DFT results

ordered Ge₀.₅Si₀.₅O₂ (010) in Cmmm, 12.3 Å thin film by MS2 → calculated band gap 2.8 eV
Al₂ScYO₆ in R3 by GW (G₀W₀@PBE) → calculated band gap 6.8 eV
ordered Cd₀.₂Mg₀.₄Zn₀.₄Te in Pm by DFT (LDA) → calculated band gap 1.1 eV
tetragonal lithium indate (100), 10.8 Å thin film by PBE+rVV10L → calculated band gap 1.9 eV; vs observed: bulk LiInO2 (tetragonal, I41/amd): band gap 4.0 eV (powder, UV-vis diffuse reflectance)